Simulation summary

Task: estimate the PBEsol result for ordered Mg$_{0.5}$Zn$_{0.5}$SiSb$_{1.5}$P$_{0.5}$ (P1, No. 1) (under uniaxial strain of -0.8% in the [001] direction) (remark: without LO-TO splitting).
Answer: highest zone-center phonon 435 cm-1

Q: What does MEAM (force field) give for Pt2Mo-type VNi$_2$ (remark: doubtful: it relaxed to a cell whose proportions differ from the given one's by over 8%; without LO-TO splitting)?
A: The highest zone-center phonon is 402 cm-1.

Q: What does PET-MAD-S 1.6 (machine-learned potential) give for Y$_2$AuCu (P4/mmm, No. 123) (remark: without LO-TO splitting)?
A: The highest zone-center phonon is 165 cm-1.

Q: What does PBEsol give for VPt$_2$Ni$_2$ (C2/m, No. 12) (remark: without LO-TO splitting)?
A: The highest zone-center phonon is 245 cm-1.

Q: What does PET-OMAD-S (machine-learned potential) give for CsBeP (P63/mmc) (remark: without LO-TO splitting)?
A: The highest zone-center phonon is 581 cm-1.

Q: What does PET-OMAD-S (machine-learned potential) give for B2 RhAl (remark: without LO-TO splitting)?
A: The highest zone-center phonon is 281 cm-1.

Q: What does SevenNet-l3i5 (machine-learned potential) give for MgLiCuSnS$_4$ (I$\bar{4}$, No. 82) ((001) plane strained biaxially by +3%, remaining dimensions unchanged) (remark: without LO-TO splitting)?
A: The highest zone-center phonon is 311 cm-1.

In experiments on WSe2 (P63/mmc), the highest zone-centre phonon is 310 cm⁻¹ (resonant Raman scattering).
Task: estimate the rev-vdW-DF2 result for 2H-WSe$_2$ (remark: without LO-TO splitting).
Answer: highest zone-center phonon 300 cm-1

Q: What does r2SCAN+D3(BJ) give for As$_4$S$_3$O (P1, No. 1) (remark: without LO-TO splitting)?
A: The highest zone-center phonon is 533 cm-1.

Task: estimate the PBEsol result for Na2NiO2 (R-3m) (on the lattice of Ag2NiO2) (remark: without LO-TO splitting).
Answer: highest zone-center phonon 506 cm-1

Task: estimate the PBEsol result for TiAlSi (P3212) (remark: without LO-TO splitting).
Answer: highest zone-center phonon 384 cm-1

Q: What does LDA give for Pb$_2$CaS$_3$ (P$\bar{3}$m1, No. 164) (remark: without LO-TO splitting)?
A: The highest zone-center phonon is 271 cm-1.

Task: estimate the r2SCAN result for CaScCu2Pb2 (P-3m1) (remark: without LO-TO splitting).
Answer: highest zone-center phonon 206 cm-1

Task: estimate the EAM (force field) result for MoCo$_3$ (I4/mmm, No. 139) (remark: without LO-TO splitting).
Answer: highest zone-center phonon 281 cm-1

Task: estimate the PET-OMAD-S (machine-learned potential) result for In$_6$P$_5$As (P$\bar{4}$m2, No. 115) (remark: without LO-TO splitting).
Answer: highest zone-center phonon 325 cm-1

Q: What does BEEF-vdW give for Heusler Ni$_2$CuSb (remark: without LO-TO splitting)?
A: The highest zone-center phonon is 200 cm-1.

Q: What does r2SCAN give for CuHg$_2$GaSe$_4$ (I$\bar{4}$, No. 82) (+2.25% [110]/[001] shear strain) (remark: without LO-TO splitting)?
A: The highest zone-center phonon is 239 cm-1.

Task: estimate the PBEsol result for ScPtCoIn (F-43m) (remark: without LO-TO splitting).
Answer: highest zone-center phonon 241 cm-1

Task: estimate the HSE06 result for YGaCO (R$\bar{3}$m, No. 166) (remark: without LO-TO splitting).
Answer: highest zone-center phonon 671 cm-1

Task: estimate the PET-OMAD-S+D3(BJ) (machine-learned potential) result for In$_2$Ga$_4$NP$_4$As (P1, No. 1) ((100) in-plane biaxial strain of +0.5%) (remark: without LO-TO splitting).
Answer: highest zone-center phonon 540 cm-1

Q: What does HSE06 give for BeHg$_2$Zn$_2$Se$_5$ (I$\bar{4}$m2, No. 119) (remark: without LO-TO splitting)?
A: The highest zone-center phonon is 479 cm-1.

Task: estimate the PBEsol result for WRu3Cu2 (P4/mmm) (remark: without LO-TO splitting).
Answer: highest zone-center phonon 258 cm-1

Task: estimate the HSE06 result for PdB (I4/mmm, No. 139) (remark: without LO-TO splitting).
Answer: highest zone-center phonon 967 cm-1

Experimentally, unstrained PdSe2 (orthorhombic puckered pentagonal layered, Pbca) has a highest zone-centre phonon of 271.5 cm⁻¹ (300 K, Raman).
Q: What does rev-vdW-DF2 give for 1T-PdSe$_2$ (under uniaxial strain of -1% in the [0001] direction) (remark: without LO-TO splitting)?
A: The highest zone-center phonon is 220 cm-1.

Q: What does SevenNet-l3i5 (machine-learned potential) give for AuBiAs (P3m1, No. 156) (remark: without LO-TO splitting)?
A: The highest zone-center phonon is 118 cm-1.

Q: What does r2SCAN give for AgHg2GaO4 (I-42m) (remark: without LO-TO splitting)?
A: The highest zone-center phonon is 628 cm-1.

Q: What does PBEsol give for VFeCoAl (F$\bar{4}$3m, No. 216) (remark: without LO-TO splitting)?
A: The highest zone-center phonon is 375 cm-1.

Task: estimate the MACE-MPA-0 (machine-learned potential) result for CrB-type NiB (remark: without LO-TO splitting).
Answer: highest zone-center phonon 694 cm-1

Q: What does PET-OMAD-S (machine-learned potential) give for BeZn3S4 (P-4m2) (remark: without LO-TO splitting)?
A: The highest zone-center phonon is 563 cm-1.

Task: estimate the PBEsol result for InB$_3$N$_4$ (Cm, No. 8) (remark: without LO-TO splitting).
Answer: highest zone-center phonon 1215 cm-1

Q: What does PET-OMat-S (machine-learned potential) give for Hg$_2$Be$_3$S$_4$Se (R3m, No. 160) (remark: without LO-TO splitting)?
A: The highest zone-center phonon is 596 cm-1.

Q: What does r2SCAN give for Pb2SSe (I41/amd) (at 3 GPa) (remark: without LO-TO splitting)?
A: The highest zone-center phonon is 190 cm-1.